DFT results

According to LDA, Hf<sub>3</sub>C<sub>2</sub>N (Immm, no. 71) has a density of states within about 0.4 eV of the Fermi level of 0.182 states/eV per atom.
According to r2SCAN, Si substituting for C (site 1 of 2) in zirconium carbide Zr<sub>3</sub>C<sub>2</sub> (R3m, no. 160) (with 25% silicon) (remark: doubtful: the average over energy may be far from the value at the Fermi level itself, and can even change the other way) has a density of states within about 0.4 eV of the Fermi level of 0.550 states/eV per atom.
According to PBEsol, Pb substituting for Hf (next to 3 C and 3 N) in CrHf2CN2 (P3m1) (12.5% Pb) has a density of states within about 0.4 eV of the Fermi level of 0.302 states/eV per atom, a spin polarisation near the Fermi level of 0.98 %, a net spin moment of the cell of 9.005 μB and a largest spin moment on one atom of 1.976 μB.
At the SCAN level, Al substituting for Sn in cubic SnMg<sub>2</sub> (1/8 substitution) shows a density of states within about 0.4 eV of the Fermi level of 0.151 states/eV per atom.
According to PBE+D3(BJ), GaInAsSb (P3m1, no. 156) ((0001) biaxial strain ε<sub>∥</sub> = +0.5%, ordered-cell indexing) has a density of states within about 0.4 eV of the Fermi level of 0.137 states/eV per atom.
In the lab, unstrained SrMn2As2 (trigonal CaAl2Si2-type, P-3m1) shows an ordered moment of 3.6 μB (for Mn, neutron diffraction). At the PBE level, SrMn2As2 (P-3m1) (under -1.6% of biaxial strain in the (0001) plane (on the ordered crystal's own axes)) shows a density of states within about 0.4 eV of the Fermi level of 0.324 states/eV per atom and a largest spin moment on one atom of 3.513 μB.
At the r2SCAN level, Ag at a substitutional site in hcp Cd (6.25% Ag-doped, under +2% (0001) epitaxial strain) shows a density of states within about 0.4 eV of the Fermi level of 0.307 states/eV per atom.
At the r2SCAN level, Co substituting for Ti in NiAs-type TiAs (biaxial ε<sub>∥</sub> = -0.8% on (0001), doping level 1/18) shows a density of states within about 0.4 eV of the Fermi level of 0.665 states/eV per atom, a spin polarisation near the Fermi level of 3.30 %, a net spin moment of the cell of 3.503 μB and a largest spin moment on one atom of 1.545 μB.
At the PBEsol level, CsScCl3 (Pm-3m) shows a density of states within about 0.4 eV of the Fermi level of 0.494 states/eV per atom, a shear modulus (Hill average) of 21.63 GPa, a Young's modulus (Hill average) of 54.87 GPa, an elastic constant C11 of 82.14 GPa, an elastic constant C12 of 18.24 GPa and an elastic constant C44 of 16.58 GPa.
At the LDA level, SrCd (Pm-3m) shows a density of states within about 0.4 eV of the Fermi level of 0.680 states/eV per atom.
According to PBEsol, a neutral interstitial O atom in Ge (I4<sub>1</sub>/amd, no. 141) (32-atom supercell at +0.5% (001) epitaxial strain) has a density of states within about 0.4 eV of the Fermi level of 0.033 states/eV per atom.
According to LDA, Te substituting for P in TaP (P-6m2) (under -1.2% of biaxial strain in the (0001) plane, 25% Te) has a density of states within about 0.4 eV of the Fermi level of 0.340 states/eV per atom.
According to PBE, As substituting for Si in C40 NbSi<sub>2</sub> (with 16.7% arsenic) has a density of states within about 0.4 eV of the Fermi level of 0.318 states/eV per atom.
According to vdW-DF2, Se substituting for P in AlGaPSb (R3m, no. 160) (1/7 substitution) (remark: doubtful) has a density of states within about 0.4 eV of the Fermi level of 0.113 states/eV per atom.
At the PBEsol level, the chromium gallium aluminum carbide Cr<sub>4</sub>GaAlC<sub>2</sub> (P-6m2, no. 187) shows a density of states within about 0.4 eV of the Fermi level of 0.859 states/eV per atom.
At the r2SCAN level, Bi substituting for Se (site 4 of 4) in tungsten hafnium selenide WHf<sub>3</sub>Se<sub>8</sub> (Pmm2, no. 25) (1/16 substitution) shows a density of states within about 0.4 eV of the Fermi level of 0.449 states/eV per atom.
According to LDA (VWN), Mg (Im-3m) has a density of states within about 0.4 eV of the Fermi level of 0.429 states/eV per atom.
According to r2SCAN, a neutral C vacancy (site 3 of 4) in ZrTa2C3 (P-3m1) (36-atom cell) has a density of states within about 0.4 eV of the Fermi level of 0.286 states/eV per atom.
According to LDA, a neutral Ge vacancy (next to 1 Ge and 3 Sn) in SnGeSi (P3m1) (24-atom cell) has a density of states within about 0.4 eV of the Fermi level of 0.226 states/eV per atom.
According to r2SCAN, Sn substituting for Zn in Li-Zn compound Li<sub>3</sub>Zn (Fm-3m, no. 225) (1/8 substitution) has a density of states within about 0.4 eV of the Fermi level of 0.379 states/eV per atom.
At the PBEsol level, N substituting for O (site 4 of 5) in hafnium tungsten oxide HfWO<sub>5</sub> (Pm, no. 6) (with 10% nitrogen) (remark: doubtful) shows a density of states within about 0.4 eV of the Fermi level of 0.208 states/eV per atom.
At the PBEsol level, the Ru-Cu-Al compound RuCuAl<sub>4</sub> (I422, no. 97) shows a density of states within about 0.4 eV of the Fermi level of 0.487 states/eV per atom.
At the LDA level, GaAl<sub>2</sub>Mn<sub>6</sub>MgAs<sub>3</sub> (P-6m2, no. 187) shows a density of states within about 0.4 eV of the Fermi level of 0.787 states/eV per atom, a spin polarisation near the Fermi level of 14.93 % and a largest spin moment on one atom of 1.833 μB.
At the rSCAN level, Sn (Ia-3) shows a density of states within about 0.4 eV of the Fermi level of 0.239 states/eV per atom.